OsO2 (P42/mnm)
functional: vdW-DF-cx
a-axis lattice constant: 4.463 Å
c-axis lattice parameter: 3.200 Å
measured: a = 4.51, c = 3.19 Å (tetragonal)

RhSi (#14)
functional: B3LYP
calculated Eg: 0.1 eV

Eu2O2(SO4) (C2/c)
functional: vdW-DF3-opt2
ΔHf: -2.5 eV per atom

rocksalt LiBr
functional: RPBE
K0: 22 GPa
measured: bulk modulus 23.8 GPa

EuAuSb (#194)
functional: r²SCAN+rVV10
cohesive energy: 3.99 eV per atom

γ-CuI (#216)
functional: HSE06
shear modulus of a randomly oriented polycrystal: 14.4 GPa
isotropic Young's modulus: 38.2 GPa
Poisson coefficient ν in the isotropic approximation: 0.326
c11: 47.9 GPa
c12: 31.0 GPa
c13: 31.0 GPa
measured: C11 45.1 GPa (sphalerite), C12 30.7 GPa (sphalerite)

Ba3Dy2P4S16 (#60)
functional: HSEsol
remark: 4f levels left out
calculated Eg: 3.3 eV

Ba4Cu3Ge20 (Pm-3n)
functional: r2SCAN
cohesive energy: 3.93 eV per atom

galenobismutite (PbBi2S4)
functional: optB88-vdW
c33: 84.3 GPa
c44: 36.0 GPa
c66: 22.9 GPa

Th3P4-type La3Te4
functional: B3LYP
volume: 34 A^3/atom
measured: volume 31.79 Å³/atom (diffraction)

kesterite-type Cu2ZnGeS4
functional: OFR2
calculated Eg: 0.8 eV
measured: band gap 2.25 eV (single crystal, spectroscopic ellipsometry at room temperature)

SnF4 (#139)
functional: PET-OMat (a learned potential that was trained on PBE), at its own relaxed structure and not DFT's
ΔHf: -2.3 eV per atom
measured: formation enthalpy -1188 kJ/mol, or -2.463 eV/atom (298.15 K)

rhombohedral AgTaO3 (#161), r²SCAN-relaxed geometry
functional: r²SCAN0
calculated Eg: 4.5 eV

Sc3CrO6 (#148)
functional: PBE0
a-axis lattice constant: 8.753 Å
c-axis lattice parameter: 10.216 Å
measured: a = 8.82, c = 10.22 Å

Ni3TeO6 (#146)
functional: LDA
P-wave velocity: 6.78 km/s
shear wave velocity: 3.33 km/s
Debye characteristic temperature: 520 K

NaInO2 (R-3m)
functional: HSE06
calculated Eg: 3.6 eV
measured: band gap 3.85 eV (powder, diffuse reflectance)